formula; symmetry; system; functional; result; measured
In2AlAs3; I-4m2; -; PBE+D3(BJ); Debye temperature from elastic wave velocities 271.1 K; -
H4MgO2Cl2; C2/m; -; GGA-PBEsol; Debye temperature from elastic wave velocities 328.6 K; -
In3NPAs; P3m1; -; LDA; Debye temperature from elastic wave velocities 264.5 K; -
wurtzite indium phosphide; P6_3mc; -; SCAN; Debye temperature from elastic wave velocities 306.6 K; InP (F-43m): Debye temperature = 321 K
BaAlSn; P-6m2; at the lattice parameters of BaAlGe; r²SCAN; Debye temperature from elastic wave velocities 297.0 K; -
PdPtBr4; Pc; -; GGA-PBEsol; Debye temperature from elastic wave velocities 114.2 K; -
InGa2AlSb4; Cm; -; PET-OMAD-S (machine-learned potential); Debye temperature from elastic wave velocities 225.7 K; -
MgCdSSe; Pmm2; -; revPBE; Debye temperature from elastic wave velocities 232.9 K; -
tetragonal lead titanate; -; -; PET-OMAD-S (machine-learned potential); Debye temperature from elastic wave velocities 329.3 K; Debye temperature = 337 K (polycrystal, calorimetric, specific heat)
GaAl2N3; P3m1; -; GGA-PBE; Debye temperature from elastic wave velocities 777.5 K; -
YSc2InN4; P4mm; -; GGA-PBE; Debye temperature from elastic wave velocities 622.8 K; -
In2PAs; Pmn2_1; -; PET-OMat-S+D3(BJ) (machine-learned potential); Debye temperature from elastic wave velocities 258.9 K; -
InGaAl2S6; P-3m1; -; GGA-PBEsol; Debye temperature from elastic wave velocities 361.3 K; -
MnCo; Pm-3m; -; GGA-PBEsol; Debye temperature from elastic wave velocities 548.0 K; -
PdAl; R-3m; on the lattice of AuAl; GGA-PBEsol; Debye temperature from elastic wave velocities 270.4 K; -
ZrSiN2O; P2_1; -; GGA-PBE; "Debye temperature from elastic wave velocities 448.9 K; hole conductivity effective mass (directional harmonic mean) 2.904 m_0"; -